Calculated properties

| Crystal | Space group | Method | Result | measured |
|---|---|---|---|---|
| triclinic EuMg3(BF4)8 | P1, no. 1 | HSE06 | calculated E_g^dir 4.54 eV | - |
| orthorhombic zinc orthoarsenite | Pbam, no. 55 | r²SCAN | calculated E_g^dir 3.90 eV | - |
| Ruddlesden-Popper barium orthoplumbate | I4/mmm, no. 139 | HSE06 | calculated E_g^dir 3.11 eV | - |
| Li2CdGeSe2S2 | Pmn21 | HSE06+D3 | calculated E_g^dir 3.15 eV; calculated band gap including spin-orbit coupling 3.08 eV; D_calc 4.02 g/cm3; energy above the convex hull of competing phases -5 meV per atom | - |
| Cd3Zn4Al4Se12 | P1 | HSE06 | calculated E_g^dir 2.84 eV | - |
| HfRuTe | F-43m | HSE06 | calculated E_g^dir 0.75 eV | - |
| triclinic scandium vanadate | P-1, no. 2 | HSE06 | calculated E_g^dir 4.83 eV | ScVO4 (I41/amd): optical gap = 3.49 eV (77 K, lowest band of the luminescence excitation spectrum) |
| orthorhombic MgAl2P2S | Pmn2_1, no. 31 | HSEsol | calculated E_g^dir 2.49 eV; D_calc 2.28 g/cm3; energy above the convex hull of competing phases 55 meV per atom | - |
| triclinic ZnSn3O7 | P-1, no. 2 | HSE06 | calculated E_g^dir 2.98 eV; calculated band gap including spin-orbit coupling 2.94 eV; D_calc 6.78 g/cm3; energy above the convex hull of competing phases 50 meV per atom | - |
| ThAgPO | C2/m | r²SCAN | calculated E_g^dir 0.61 eV | - |
| monoclinic Ca3Au2O4 | C2/m, no. 12 | HSE06 | calculated E_g^dir 3.55 eV; calculated band gap including spin-orbit coupling 3.27 eV | - |
| trigonal PbBi2(TeO6)(SeO4)2 | P-31c, no. 163 | HSE06 | calculated E_g^dir 3.06 eV; calculated band gap including spin-orbit coupling 2.94 eV | - |